{"formula": "ordered KCuSe0.25S0.75", "sg": "#44", "xc": "HSE06 hybrid DFT", "calculated minimum direct band gap [eV]": 1.455}
{"formula": "Al3 Co5 Fe1 Si3", "sg": "#44", "xc": "TM", "remark": "doubtful: it includes the strain energy of another functional's geometry", "heat of formation [eV per atom]": -0.65}
{"formula": "delafossite cuprous aluminate", "sg": "#166", "case": "+1.5% biaxial strain in the (10-10) plane", "xc": "PET-OMat-S (machine-learned potential)", "remark": "without LO-TO splitting", "ω_max(Γ) [1/cm]": 697, "observed": "unstrained CuAlO2 (delafossite, R-3m): highest zone-centre phonon 767 cm⁻¹ (powder, Raman spectroscopy)"}
{"formula": "CdZnIn4O8", "sg": "R3m", "case": "-0.8% biaxial strain in the (0001) plane", "xc": "r2SCAN+rVV10", "volume per atom [Å³/atom]": 13.0}
{"formula": "TiNb5In2", "sg": "I4/mmm", "xc": "DFT (PBEsol)", "remark": "without LO-TO splitting", "ω_max(Γ) [1/cm]": 249}
{"formula": "C6 Si3 Ta1 Ti2", "sg": "#156", "xc": "PET-MAD-S 1.6 (machine-learned potential)", "lowest Γ-point phonon frequency excluding acoustic modes (imaginary reported as negative) [1/cm]": 74.10}
{"formula": "Ga1 P1 Zr2", "sg": "#166", "xc": "BLYP", "volume per atom [Å³/atom]": 20.5}
{"formula": "ordered Mo0.25W0.75O3", "sg": "#8", "xc": "DFT (PBEsol)", "volume per atom [Å³/atom]": 13.9}
{"formula": "Ba1 La2 Se3", "sg": "#164", "case": "+1.2% shear strain between [11-20] and [0001]", "xc": "r2SCAN meta-GGA", "remark": "without LO-TO splitting", "ω_max(Γ) [1/cm]": 180}
{"formula": "Br1 Ir1 Te1", "sg": "#156", "case": "on the lattice of IrTeCl", "xc": "r2SCAN+D3(BJ)", "lowest Γ-point phonon frequency excluding acoustic modes (imaginary reported as negative) [1/cm]": 122.9}
{"formula": "Ag1 Ga1 Hg2 Te4", "sg": "#121", "case": "-2.4% biaxial strain in the (001) plane", "xc": "DFT-LDA", "E(ε) − E(0) [meV atom⁻¹]": 5.588, "average in-plane stress (tensile positive) [GPa]": -1.209}
{"formula": "La4 O8 Pd3", "sg": "#139", "xc": "r2SCAN meta-GGA", "volume per atom [Å³/atom]": 14.7}
{"formula": "CaLa2TiO6", "sg": "C2/m", "xc": "r2SCAN+D3(BJ)-ATM", "calculated minimum direct band gap [eV]": 3.792}
{"formula": "Cu2TeBr6", "sg": "R-3", "case": "-1.2% uniaxial strain along [1-100]", "xc": "rVV10", "lowest Γ-point phonon frequency excluding acoustic modes (imaginary reported as negative) [1/cm]": 41.29}
{"formula": "Ni5 Sb1", "sg": "#65", "xc": "optB86b-vdW", "average DOS within approximately ±0.4 eV of the Fermi level [states/eV per atom]": 1.315}
{"formula": "ordered Mg0.5Zn0.5PbAs2", "sg": "#82", "xc": "PET-OMat-S (machine-learned potential)", "volume per atom [Å³/atom]": 28.9}